Simulation summary

Calculations on cubic FeRuTiSc in F4̄3m (fixed ScZrRuFe cell) with r2SCAN meta-GGA (remark: doubtful) yield a total magnetic moment per atom of 0.3 Bohr magnetons per atom.
Calculations on triclinic Bi₂Sb₄O₈Se in P1̄ with r2SCAN meta-GGA yield an electron band mass of 0.61 m_e.
With r2SCAN meta-GGA, we obtain for orthorhombic Al₃PtLa₂CaGe₂ in Amm2 an electron-phonon coupling parameter of 0.878 and an electronic MFP λ_e (T = 300 K) of 2.733 nm.
With B3PW91, we obtain for tetragonal GaBaLiSb₂ in I4̄m2 a calculated E_gap of 0.5 eV.
Calculations on Zr2WSi6 in C222 with r²SCAN+rVV10 (remark: doubtful: it includes the strain energy of another functional's geometry) yield a ΔE_f of -0.4 eV/atom.
Calculations on hexagonal Nb₆CN₅ in P6̄m2 with PBEsol+DMFT yield a max. long-lived d moment (PM state) of 0.100 Bohr magnetons, a maximum equal-time d-shell moment of 1.624 Bohr magnetons and a quasiparticle mass enhancement of 1.079.
Calculations on tetragonal Rh₃RuMo₂Si₂ in I4mm (-2.4% [110] uniaxial strain) with MACE-MPA-0 (machine-learned potential) yield an atomic volume of 14 Å^3/atom.
With HSE06 hybrid DFT, we obtain for rhombohedral Al₃Sc₅N₈ in R3̄m a calculated E_gap of 1.5 eV.
Calculations on rhombohedral Ga₅PAsSb₃ in R3m with DFT (PBEsol) (remark: without LO-TO splitting) yield a highest-frequency Γ mode without LO–TO splitting of 339 cm-1.
With MS-PBEl, we obtain for rhombohedral AlAuSe₂ in R3̄m an electron band mass of 0.17 m_e.
Calculations on WMo3N4 in P-3m1 with r²SCAN+SOC yield a DOS within ~0.2 eV of E_F of 0.342 states/eV per atom.
With mBEEF, we obtain for monoclinic CoNiSi₂ in P2₁ a DOS within ~0.2 eV of E_F of 0.386 states/eV per atom.
Calculations on Be2Nb in P6/mmm with HISS yield an atomic volume of 11 Å^3/atom.
Calculations on tetragonal Ga₄P₂AsSb in P4̄m2 with mBJ yield a calculated E_gap of 1.3 eV.
Calculations on B2PAs in I-42d (+1.6% biaxial strain in the (100) plane) with DFT (PBEsol) yield an E(ε) − E(0) of 6.707 meV atom⁻¹ and an average in-plane stress (tensile positive) of 5.287 GPa.
Calculations on tetragonal SnGaCuSe₄ in I4̄ with r2SCAN meta-GGA yield a D_calc of 5.357 g/cc, a mean nearest-neighbour (NN) spacing of 2.447 Å, an a of 5.609 Å, a c of 11.19 Å and a mean Ga-site bond distance (CN = 4) of 2.430 Å. Experimentally, SnGaCuSe4 (tetragonal) has a density of 5.49 g/cm³ (directly measured).
Calculations on tetragonal Ta₃V in P4/mmm with DFT (PBEsol) yield an atomic volume of 17 Å^3/atom.
Calculations on Co2FeSi in Fm-3m with DFT-LDA yield an atomic volume of 10 Å^3/atom.
With DFT (PBEsol), we obtain for tetragonal Cu₂SrO₂ in I4₁/amd (-1% [001] uniaxial strain) a calculated E_gap of 1.8 eV. In experiments on unstrained Cu2SrO2 (I41/amd), the band gap is 3.34 eV (polycrystal, spectroscopic ellipsometry).
Calculations on monoclinic ReZrS₄ in Cm with HSE06+D3(BJ) yield a ΔE_f of -1.2 eV/atom.
With r2SCAN meta-GGA, we obtain for orthorhombic Bi₂BaS₄ in Cmcm an atomic volume of 28 Å^3/atom.
With DFT (PBEsol), we obtain for trigonal PtSrSO₆ in P312 an atomic volume of 12 Å^3/atom.
Calculations on monoclinic AlZnPd₃Ca in P2/m with DFT (PBEsol) yield a ΔE_f of -0.7 eV/atom.
With r2SCAN meta-GGA, we obtain for η-manganese(II) nitride (-0.8% [001] uniaxial strain) an atomic volume of 11 Å^3/atom.
With SevenNet-l3i5 (machine-learned potential), we obtain for hexagonal PbSn₂Si in P6̄m2 (remark: doubtful: it relaxed to a cell whose proportions differ from the given one's by over 8%) a ΔE_f of 0.2 eV/atom.
With GFN1-xTB (tight binding), we obtain for orthorhombic molybdenum trisulfide in Imma (+2% biaxial strain in (001), no Poisson relaxation) a DOS within ~0.2 eV of E_F of 0.497 states/eV per atom, an E(ε) − E(0) of 9.105 meV atom⁻¹ and an average in-plane stress (tensile positive) of 3.727 GPa.
With r2SCAN meta-GGA, we obtain for Sr2AlNbO6 in I4/m (remark: doubtful) a compression modulus of 185 GPa.
With r2SCAN meta-GGA, we obtain for Heusler Co₂MnSi (biaxial ε_∥ = +4.5%, (110) plane) (remark: without LO-TO splitting) a highest-frequency Γ mode without LO–TO splitting of 347 cm-1.
Calculations on CdZnO2 in P63/mmc with r2SCAN meta-GGA yield an atomic volume of 15 Å^3/atom.
Calculations on HfTi2Cu2NiAl3 in Amm2 with DFT (PBEsol) yield an atomic volume of 15 Å^3/atom.
With PET-OMAD-S (machine-learned potential), we obtain for trigonal GaSrP in P3m1 a ΔE_f of -0.7 eV/atom.
Calculations on tetragonal Cu₃Ru₂ in I4/mmm with DFT (PBEsol) yield a DOS within ~0.2 eV of E_F of 1.083 states/eV per atom, a modulus of rigidity (Hill average) of 65.88 GPa, a polycrystalline Young's modulus (Hill) of 180.1 GPa, an elastic modulus C11 of 295.0 GPa, an elastic modulus C12 of 231.1 GPa and an elastic modulus C13 of 186.4 GPa.